Computed values

Cu2CrSe4 (I-42m), [001] axis strained uniaxially by -1% by r2SCAN+rVV10 → volume 21.7 Å³/atom
LiCdBi (Cmcm) by rev-vdW-DF2 → density of states within about 0.2 eV of the Fermi level 0.436 states/eV per atom
CH3N3O2S (P-1) by HSE06+D3 → electron effective mass 4.53 m_e
NaPb2GaO4 (I-42m), on the lattice of NaCd2GaO4 by r²SCAN → computed smallest direct gap 1.680 eV
H8Zn3P2O12 (P21/c) by HSE06 → computed smallest direct gap 6.157 eV
MoPt2Se5Te (P3m1) by HISS → computed band gap 0.00 eV
carbon diselenide (P42/mnm) by HSE06+D3 → computed band gap 3.26 eV
Sn5Si10C (P3m1) by MACE-MPA-0 (machine-learned potential) → lowest optical phonon at the zone centre (negative if imaginary) 27.11 cm⁻¹
CsCrP2S7 (C2) by HSE06 → formation energy -0.72 eV/atom
H4PbNCl3 (R3) by r²SCAN (remark: doubtful: it includes the strain energy of another functional's geometry) → formation energy -0.89 eV/atom
Bi6S2Te7 (C2/m), ε_biax = -4.5% in the (100) plane by PET-MAD-S 1.6+D3(BJ) (machine-learned potential) → energy relative to the unstrained cell 14.84 meV/atom, mean in-plane stress, positive in tension -0.710 GPa
LuOBiS2 (P4/nmm) by r2SCAN+D3(BJ) → volume 20.7 Å³/atom
Hf6Sb2As (P-62m) by r²SCAN → density of states within about 0.2 eV of the Fermi level 0.739 states/eV per atom
Hf3SSe3Te2 (Cm), ε_biax = +1.6% in the (100) plane by HSE12s → computed smallest direct gap 0.881 eV
Sr2MgAsPO8 (R3m) by MACE-MPA-0 (machine-learned potential) (remark: without LO-TO splitting) → highest zone-center phonon 1050 cm-1
Co5GaAs (P4/mmm) by WC → magnetic moment 0.60 μB/atom
wurtzite CdS (P63mc), started as wurtzite by SevenNet-l3i5 (machine-learned potential) → volume 26.2 Å³/atom [experiment: volume = 25.12 Å³/atom (diffraction)]
Cs2PdF6 (Fm-3m) by r²SCAN → computed smallest direct gap 2.828 eV
HfPtS2Se2 (Cm), on the lattice of HfSnS2Se2 by rVV10 → shear modulus (Hill average) 13.66 GPa, Young's modulus (Hill average) 31.90 GPa, Poisson's ratio (Hill average) 0.168
K4Li2AlGaP4 (I222), +0.75% biaxial strain in the (001) plane by HSE06 → computed band gap 2.41 eV
Fe3Ir (P63/mmc), (0001) biaxial strain, ε∥ = +3%, ε⊥ = 0 by r²SCAN → mean distance to the nearest neighbour 2.470 Å, shortest distance from Ir to its first shell of neighbours 2.543 Å, longest distance from Ir to its first shell of neighbours 2.610 Å
HfZrSTeSe2 (Pm), -0.75% biaxial strain in the (100) plane by r2SCAN+D3(BJ) → lattice constant a 6.380 Å, lattice constant b 3.758 Å, lattice constant c 6.512 Å, density 6.248 g/cm³, mean distance to the nearest neighbour 2.631 Å, shortest distance from Te to its first shell of neighbours 2.882 Å
C22H24S2 (P-1), at p = 2 GPa by HSEsol (remark: doubtful) → hole mass (harmonic mean over directions) 2.100 m_e
MoSn2 (P6222) by TM → density of states within about 0.4 eV of the Fermi level 0.484 states/eV per atom
Cd5ZnSSe5 (P3m1), (0001) biaxial strain, ε∥ = -3%, ε⊥ = 0 by HSE06 → mean distance to the nearest neighbour 2.546 Å, shortest distance from S to its first shell of neighbours 2.458 Å, longest distance from S to its first shell of neighbours 2.509 Å
C12H4I4O2S4 (P-1) by r2SCAN+rVV10 → lattice constant a 6.867 Å, lattice constant b 7.452 Å, lattice constant c 9.744 Å, density 3.139 g/cm³, mean distance to the nearest neighbour 1.426 Å [experiment: a = 7.1, b = 7.729, c = 9.751 Å (single crystal, 300 K, synchrotron single-crystal X-ray diffraction, on the paper's own axes)]
BaSrLiRuO6 (F-43m) by PBEsol+DMFT → computed band gap 0.00 eV
ZrTaRu2 (P4/mmm), [100] axis strained uniaxially by +1.2% by SCAN+rVV10 → density of states within about 0.2 eV of the Fermi level 0.829 states/eV per atom, mean Fermi velocity 3.371 10⁵ m/s, energy relative to the unstrained cell 4.134 meV/atom, uniaxial stress, positive in tension 3.437 GPa
NaLiMgZrSe4 (P2/m), -1% uniaxial strain along [100] by revPBE0 → computed band gap 2.04 eV
HfZrTi2Te8 (P2/m), [100] axis strained uniaxially by -2.25% by r2SCAN+D3(BJ) → lattice constant a 6.573 Å, lattice constant b 3.903 Å, lattice constant c 26.54 Å, density 6.763 g/cm³, mean distance to the nearest neighbour 2.794 Å, shortest distance from Zr to its first shell of neighbours 2.849 Å
trüstedtite (trinickel tetraselenide), (001) biaxial strain, ε∥ = +1.5%, ε⊥ = 0 by PBEsol+DMFT → largest lasting moment of a d shell in the paramagnet 0.130 μB, largest instantaneous moment of a d shell 1.098 μB, mass enhancement of the quasiparticles 1.315
Al7N2P2As3 (Cm) by PBEsol → lowest optical phonon at the zone centre (negative if imaginary) 74.17 cm⁻¹